DFT results

formula, symmetry, system, method, result, measured
MgIn, P4/mmm, +2% biaxial strain in the (110) plane, revTPSS, density of states within about 0.2 eV of the Fermi energy 0.405 states/eV per atom; average band velocity magnitude at E_F 12.65 10⁵ m/s; ΔE vs. the undeformed cell 4.755 meV atom⁻¹; half-trace of the in-plane stress tensor (compression negative) 1.837 GPa, -
B2 NiAl, Pm-3m, -, DFT (PBE), density of states within about 0.2 eV of the Fermi energy 0.425 states/eV per atom; average band velocity magnitude at E_F 7.258 10⁵ m/s; arithmetic mean of the Voigt and Reuss shear moduli 71.68 GPa; E_VRH 187.0 GPa; c11 204.6 GPa; c12 136.3 GPa, "shear modulus = 71.5 GPa (polycrystal, 295 K), Young's modulus = 183.1 GPa (ultrasonic pulse-echo), C11 = 211.5 GPa (single crystal), C12 = 143 GPa (B2, single crystal, 298 K)"
Au, Im-3m, -, vdW-DF-cx, density of states within about 0.2 eV of the Fermi energy 0.284 states/eV per atom; average band velocity magnitude at E_F 13.99 10⁵ m/s; c11 161.3 GPa; c12 170.0 GPa; c44 70.50 GPa, -
FeNi₃Si₂, P-3m1, constrained to the PdNi₃Si₂ lattice, DFT (PBEsol), density of states within about 0.2 eV of the Fermi energy 0.785 states/eV per atom; near-E_F spin polarization -19.52 %; maximum spin magnetic moment on a single atom 1.755 Bohr magnetons, -